orthorhombic TmTe5 [Cmcm] | vdW-DF-cx | ΔEf: -0.50 eV/atom
La2Cu2In [P4/mbm] | r²SCAN | ΔEf: -0.37 eV/atom
CaAl2O4 [P21/m] | r2SCAN+rVV10 | ΔEf: -3.38 eV/atom; vs experimental value: CaAl2O4 (monoclinic, P21/c): formation enthalpy = -2323 kJ/mol
trigonal Rh7Ir2 [P-31m] | vdW-DF-cx | ΔEf: -0.01 eV/atom
Ca5VN5 [Pbcm] | r²SCAN | ΔEf: -1.28 eV/atom
hexagonal FeInO3 | r2SCAN+U | ΔEf: -1.81 eV/atom
orthorhombic Hf4Fe2In5 [Pbam] | r²SCAN | ΔEf: -0.17 eV/atom
cubic Hf4CoGa [F-43m] | r²SCAN | ΔEf: -0.30 eV/atom
orthorhombic Tm2CdIn5 [Pbam] | r²SCAN | ΔEf: -0.47 eV/atom
KNi2In9 [P6/mmm] | r²SCAN | ΔEf: -0.20 eV/atom
rhombohedral Mg2Sc3CrS8 [R-3m] | r²SCAN | ΔEf: -1.84 eV/atom
orthorhombic SrCu5P3 [Cmcm] | r²SCAN | ΔEf: -0.42 eV/atom
guanajuatite (Bi2Se3) | r2SCAN+rVV10 | ΔEf: -0.43 eV/atom; vs experimental value: Bi2Se3 (R-3m): formation enthalpy = -33.5 kcal/mol (298 K, high-temperature calorimetry)
Ge2SiAs3 [C2/m] | r2SCAN+rVV10 | ΔEf: -0.07 eV/atom
monoclinic Hf2Ti3C4 [C2/m] | r²SCAN | ΔEf: -0.94 eV/atom
cubic ordered VW0.5Mo0.5 [Fm-3m] | r²SCAN | ΔEf: -0.10 eV/atom
orthorhombic CrTiO3(OH) [Pmc21] | r2SCAN+U | ΔEf: -2.50 eV/atom
cubic FeF3 [Fd-3m] | r2SCAN+U | ΔEf: -2.61 eV/atom; vs experimental value: FeF3 (D0_12, R-3c): formation enthalpy = -1041.8 kJ/mol (298 K)
Ba2GdMoO6 [C2/m] | r2SCAN+U | ΔEf: -3.04 eV/atom
KAu4Ga4 [P42/nmc] | r2SCAN+rVV10 | ΔEf: -0.27 eV/atom
cubic DyZr3Ir2 [Fd-3m] | r²SCAN | ΔEf: -0.64 eV/atom
WMo2 [Fmmm] | r²SCAN | ΔEf: 0.00 eV/atom
beta-Ba2TiO4 | r²SCAN | ΔEf: -3.29 eV/atom; vs experimental value: formation enthalpy = -2243 kJ/mol, or -3.321 eV per atom
KNi4P2 [R-3m] | r²SCAN | ΔEf: -0.45 eV/atom